Calculated properties

- CaPd2O4 (space group I4_1/a): r²SCAN theoretical bandgap energy 0.0 eV
- Heusler Ni2NbGa (space group Fm-3m), pH: 7: a Pourbaix diagram (r2SCAN, with tabulated energies of ions and oxides) thermodynamic driving force for aqueous decomposition at pH 7 and a potential of 1.23 V 4.47 eV atom⁻¹, dissolved plus gaseous atom fraction on an O- and H-free basis (pH = 7, E = 1.23 V) 25 %, volume ratio of oxygen-containing solid products to the parent phase at pH 7 and 1.23 V 1.6
- Sc2AlSi2 (space group P4/mbm), (221) surface plane: r²SCAN γ_surf 1.4 J/m²
- CaHf5O11 (space group Cmcm): r2SCAN, harmonic maximum phonon energy ħω_max (r²SCAN) 861 cm^-1, lowest r2SCAN frequency of phonon modes that double the primitive cell (negative if imaginary) 22 cm^-1, r2SCAN ratio of the top to the bottom of the first phonon gap (1 if gapless) 1
- Ca5Au3 (space group I4/mcm): r²SCAN B0 42 GPa
- Cu2In2Te3S (space group C2): an optimally tuned hybrid (PBE-based) SR exact-exchange weight from optimal tuning 29.3 %, position variance ⟨r²⟩ − ⟨r⟩² of the tuning Wannier function 3.27 Å²
- Li2Pt2Sn (space group P-1): G0W0 from r2SCAN τe at 2 eV (G₀W₀) 8.2 fs, λ_IMFP of electrons at an energy of 2 eV (G0W0) 6.2 nm, λ_IMFP of electrons at an energy of 5 eV (G0W0) 1.6 nm, τh at 2 eV (G₀W₀) 8.9 fs, inelastic scattering length of holes at 2 eV in the G0W0 approximation 1.8 nm
- CoNiSi4 (space group R-3m): r²SCAN formation energy from the elements -0.4 eV atom⁻¹
- zinc-blende beryllium polonide, start: r²SCAN: G0W0 from r2SCAN G0W0-corrected r2SCAN minimum direct band gap 2.93 eV, smallest vertical gap minus band gap by single-shot GW on r2SCAN orbitals 0.31 eV
- Co2RuAl (space group Fm-3m): r²SCAN mass per unit volume 8.26 g/cm^3, signed distance to the hull of all other phases (positive above) 112 meV/atom, cohesive energy Ec 5.08 eV atom⁻¹, N(EF) 0.27 per eV per atom
- ordered HgTe0.75S0.25 (space group Pmn2_1): r2SCAN+rVV10, with independent particles thin-film extinction coefficient (k) at λ = 248 nm 1.12, optical constant n of the film at a wavelength of 248 nm 2.21
- CaMg2N2 (calcium magnesium nitride) (space group P-3m1): r²SCAN B0 111 GPa